{"compound": "RbNa2Sc3Se6", "space_group": "Cm", "method": "PET-OMAD-S (machine-learned potential)", "lowest optical phonon at the zone centre (negative if imaginary) [cm⁻¹]": 78.56}
{"compound": "LiCaRuGa3", "space_group": "R3m", "system": "-0.75% biaxial strain in the (0001) plane", "method": "DFT-r2SCAN", "density of states within about 0.2 eV of the Fermi level [states/eV per atom]": 0.572, "energy relative to the unstrained cell [meV/atom]": 0.904, "mean in-plane stress, positive in tension [GPa]": -1.135}
{"compound": "K2NiF4-type Ca2SiO4", "space_group": "I4/mmm", "system": "+1% biaxial strain in the (100) plane", "method": "PBE0", "calculated smallest direct gap [eV]": 7.673, "energy relative to the unstrained cell [meV/atom]": 2.146, "mean in-plane stress, positive in tension [GPa]": 3.202}
{"compound": "ZnHg4Se2Te3", "space_group": "I-4m2", "method": "DFT-r2SCAN", "volume [Å³/atom]": 32}
{"compound": "In4Ga3P3As4", "space_group": "R3m", "system": "+3% uniaxial strain along [0001]", "method": "DFT-r2SCAN", "lattice constant a [Å]": 4.098, "lattice constant c [Å]": 73.08, "density [g/cm³]": 4.973, "mean distance to the nearest neighbour [Å]": 2.504, "shortest distance from As to its first shell of neighbours [Å]": 2.485, "longest distance from As to its first shell of neighbours [Å]": 2.694}
{"compound": "Ca2Cu2AsSb", "space_group": "P-6m2", "system": "(10-10) plane strained biaxially by +2.4%", "method": "DFT-r2SCAN", "lattice constant c [Å]": 8.288, "density [g/cm³]": 4.983, "mean distance to the nearest neighbour [Å]": 2.702, "shortest distance from Sb to its first shell of neighbours [Å]": 2.491, "longest distance from Sb to its first shell of neighbours [Å]": 2.507, "strain normal to the (10-10) plane [%]": -1.174}
{"compound": "Zn2SiO4", "space_group": "I-42m", "system": "+1% uniaxial deformation along [001]", "experimental value": "unstrained Zn2SiO4 (R-3): volume = 12.52 Å³/atom (diffraction)", "method": "mBEEF", "volume [Å³/atom]": 13}
{"compound": "Sn2TiSe6", "space_group": "C2/m", "method": "r2SCAN+rVV10", "lowest optical phonon at the zone centre (negative if imaginary) [cm⁻¹]": -109.8}
{"compound": "Sc3Ru2Ni", "space_group": "P4/mmm", "method": "r2SCAN+rVV10", "energy of formation [eV/atom]": -0.6}
{"compound": "HfCrC", "space_group": "P3m1", "method": "MACE-MPA-0 (machine-learned potential)", "elastic constant C44 [GPa]": 60.23, "Poisson's ratio (Hill average)": 0.304, "longitudinal speed of sound in a polycrystal [km/s]": 5.070, "transverse speed of sound in a polycrystal [km/s]": 2.689, "elastic Debye temperature [K]": 382.1}
{"compound": "Sr2MnO3", "space_group": "Immm", "method": "MS1", "density of states within about 0.2 eV of the Fermi level [states/eV per atom]": 0.131, "spin polarisation near the Fermi level [%]": 11.30, "largest spin moment on one atom [μB]": 3.144}
{"compound": "CaPd2Au4", "space_group": "I4/mmm", "method": "DFT-PBEsol", "energy of formation [eV/atom]": -0.4}
{"compound": "Ta2WB4", "space_group": "Immm", "method": "DFT-PBEsol", "remark": "without LO-TO splitting", "top optical phonon [cm-1]": 812}
{"compound": "SnZrSi2O7", "space_group": "C2", "method": "DFT-r2SCAN", "lowest optical phonon at the zone centre (negative if imaginary) [cm⁻¹]": 38.24}
{"compound": "Mg2Rh4GaSi", "space_group": "P4/mmm", "method": "PBEsol+DMFT", "largest lasting moment of a d shell in the paramagnet [μB]": 0.031, "largest instantaneous moment of a d shell [μB]": 1.088, "mass enhancement of the quasiparticles": 1.092}
{"compound": "beta-Ga2O3", "space_group": "C2/m", "experimental value": "bulk modulus = 185 GPa (β, 298 K, Voigt average of measured single-crystal stiffnesses)", "method": "DFT-PBEsol", "bulk modulus [GPa]": 169}
{"compound": "Al2BP2As", "space_group": "P3m1", "method": "DFT-r2SCAN", "volume [Å³/atom]": 18}
{"compound": "Ga2PAs", "space_group": "P3m1", "method": "MACE-MPA-0+D3(BJ) (machine-learned potential)", "lowest optical phonon at the zone centre (negative if imaginary) [cm⁻¹]": 41.12}
{"compound": "ZrWAg", "space_group": "P4/nmm", "method": "DFT-PBEsol", "energy of formation [eV/atom]": 0.0}
{"compound": "TaCoAl", "space_group": "Imma", "method": "GAM", "volume [Å³/atom]": 14}
{"compound": "KAlS2", "space_group": "R-3m", "method": "DFT (LDA)", "mean electron mass [m_e]": 0.39}
{"compound": "Ca2LiO2Br", "space_group": "R-3m", "method": "HISS+SOC", "calculated band gap [eV]": 5.0}
{"compound": "Cu2ZnSiS2Te2", "space_group": "C2", "system": "(001) plane strained biaxially by -0.75%", "method": "vdW-DF-cx", "volume [Å³/atom]": 22}
{"compound": "wurtzite BeO", "system": "strained +3.6% in shear between [0001] and [1-100]", "method": "DFT-PBEsol", "energy relative to the unstrained cell [meV/atom]": 3.818, "shear stress [GPa]": 4.919}
{"compound": "CsAuSe3", "space_group": "C2/c", "experimental value": "volume = 31.67 Å³/atom (diffraction)", "method": "DFT-PBEsol", "volume [Å³/atom]": 30}
{"compound": "Pd3CuZn2", "space_group": "P4/mmm", "method": "DFT-r2SCAN", "lattice constant a [Å]": 3.037, "lattice constant c [Å]": 8.874, "density [g/cm³]": 10.42, "mean distance to the nearest neighbour [Å]": 2.598, "mean distance from Cu to its 14 nearest neighbours [Å]": 2.770}
{"compound": "VCr3Se3S3", "space_group": "P1", "method": "DFT-PBEsol", "remark": "not the ground state", "volume [Å³/atom]": 17}
{"compound": "Ga2Al3P4As", "space_group": "Imm2", "system": "ε_biax = +2.4% in the (010) plane, all other strains zero", "method": "DFT-PBEsol", "remark": "without LO-TO splitting", "top optical phonon [cm-1]": 437}
{"compound": "wolframite NiWO4", "system": "(001) plane strained biaxially by -2%", "experimental value": "NiWO4 (P2/c): ordered moment = 2.25 μB (for Ni, by neutron diffraction, on a single crystal)", "method": "r2SCAN+rVV10", "remark": "not the ground state", "largest spin moment on one atom [μB]": 1.655, "energy relative to the unstrained cell [meV/atom]": 8.470, "mean in-plane stress, positive in tension [GPa]": -6.631}
{"compound": "In5AlAs6", "space_group": "P3m1", "system": "-1.5% uniaxial deformation along [1-100]", "method": "DFT-r2SCAN", "lowest optical phonon at the zone centre (negative if imaginary) [cm⁻¹]": 29.13}
{"compound": "Ga4AlP3As2", "space_group": "R3m", "system": "(10-10) plane strained biaxially by +1.5%", "method": "MACE-MPA-0+D3(BJ) (machine-learned potential)", "energy relative to the unstrained cell [meV/atom]": 4.544, "mean in-plane stress, positive in tension [GPa]": 2.260}
{"compound": "rock-salt TaC", "space_group": "Fm-3m", "system": "(110) plane strained biaxially by -1.6%", "experimental value": "unstrained TaC (NaCl type, Fm-3m): resistivity = 30 μΩ cm", "method": "DFT-PBEsol", "phonon-limited resistivity at 300 K [μΩ cm]": 14}